InC<sub>3</sub>Te (#166) was studied in rev-vdW-DF2, where its mean atomic volume equals 20.3 Å3/atom. Within DFT (r2SCAN), Al<sub>4</sub>Pt<sub>2</sub>Li (#123) is found to have a mean atomic volume of 15.2 Å3/atom. Within DFT (r2SCAN), β-potassium silyl is found to have a mean atomic volume of 16.0 Å3/atom. When it is measured, the volume is 16.26 Å³/atom (diffraction). Within DFT (r2SCAN), Ca$_4$Dy$_2$NiAl$_2$O$_{11}$ (Immm) is found to have a mean atomic volume of 11.5 Å3/atom. bismuth pyrotitanate (Bi<sub>2</sub>Ti<sub>2</sub>O<sub>7</sub>) (#122) was studied in DFT (r2SCAN), where its mean atomic volume equals 12.8 Å3/atom. Within hybrid DFT (HSE06), cristobalite-type BAsO4 (I-4) is found to have a mean atomic volume of 11.6 Å3/atom. In experiments on it, the volume is 11.26 Å³/atom (diffraction). Within r2SCAN+U, NiTi(BO3)2 (R-3) is found to have a mean atomic volume of 9.0 Å3/atom. Within DFT (r2SCAN), Pt<sub>3</sub>NdB (#99) is found to have a mean atomic volume of 16.4 Å3/atom. Experimentally, Pt3NdB (P4mm) has a volume of 16.06 Å³/atom (diffraction). Within optB86b-vdW, Ge3SiS8 (C2) is found to have a mean atomic volume of 24.2 Å3/atom. Sc5Si2S3 (C2/m) was studied in DFT (r2SCAN), where its mean atomic volume equals 18.9 Å3/atom. Within DFT (r2SCAN), filled skutterudite Ru<sub>4</sub>ThP<sub>12</sub> (ISPIN = 1) is found to have a mean atomic volume of 15.5 Å3/atom. TlAsS<sub>2</sub> (#9) was studied in DFT (r2SCAN), where its mean atomic volume equals 26.6 Å3/atom. When TlAsS2 (P21/c) is measured, the volume is 25.73 Å³/atom (diffraction). tin monoarsenide (SnAs) (#12) was studied in hybrid DFT (HSE06), where its mean atomic volume equals 28.9 Å3/atom. Within r2SCAN+rVV10, Al<sub>4</sub>As<sub>2</sub>S<sub>3</sub> (#33) is found to have a mean atomic volume of 22.4 Å3/atom. Na2MgNbS2F3 (P-6m2) was studied in DFT (r2SCAN), where its mean atomic volume equals 14.9 Å3/atom. Within hybrid DFT (HSE06), Sr2Sb2O7 (Fd-3m) is found to have a mean atomic volume of 13.4 Å3/atom. Cu2MgO4 (P2/c) was studied in r2SCAN+U, where its mean atomic volume equals 10.8 Å3/atom. InSb2Se2S2Cl (C2/m) was studied in r2SCAN+rVV10, where its mean atomic volume equals 24.6 Å3/atom. Cs2SnO3 (Cmcm) was studied in DFT (r2SCAN), where its mean atomic volume equals 21.4 Å3/atom. Within DFT (r2SCAN), ZnNa<sub>4</sub>O<sub>3</sub> (#9) is found to have a mean atomic volume of 14.7 Å3/atom. SrK<sub>3</sub>O (#63) was studied in DFT (r2SCAN), where its mean atomic volume equals 53.1 Å3/atom. Within optB86b-vdW, GaZn<sub>4</sub>Pt<sub>5</sub> (#65) is found to have a mean atomic volume of 14.4 Å3/atom. Ca7Si16O39 (R3) was studied in DFT (PBEsol), where its mean atomic volume equals 15.7 Å3/atom. Within DFT (r2SCAN), SnCuSc (#216) is found to have a mean atomic volume of 19.8 Å3/atom. scandium orthoaluminate (ScAlO<sub>3</sub>) (#148) was studied in hybrid DFT (HSE06), where its mean atomic volume equals 10.0 Å3/atom. Experimentally, ScAlO3 (Pnma) has a volume of 9.30 Å³/atom (293 K, diffraction). GaVO4 (P3121) was studied in DFT (r2SCAN), where its mean atomic volume equals 15.5 Å3/atom. Within r2SCAN+rVV10, BiAuLaNa (#216) is found to have a mean atomic volume of 27.2 Å3/atom. Within hybrid DFT (HSE06), SnPb<sub>2</sub>GeTe<sub>4</sub> (#8) is found to have a mean atomic volume of 32.5 Å3/atom. Within DFT (r2SCAN), ilmenite SnTiO<sub>3</sub> is found to have a mean atomic volume of 16.1 Å3/atom. Within DFT (r2SCAN), Mg2GaTi9N12 (P-3m1) is found to have a mean atomic volume of 9.5 Å3/atom. Mo<sub>4</sub>K<sub>3</sub>O<sub>12</sub> (#229) was studied in DFT (r2SCAN), where its mean atomic volume equals 12.3 Å3/atom. barium yttrium oxide (BaY<sub>2</sub>O<sub>4</sub>) (#62) was studied in SCAN, where its mean atomic volume equals 15.5 Å3/atom.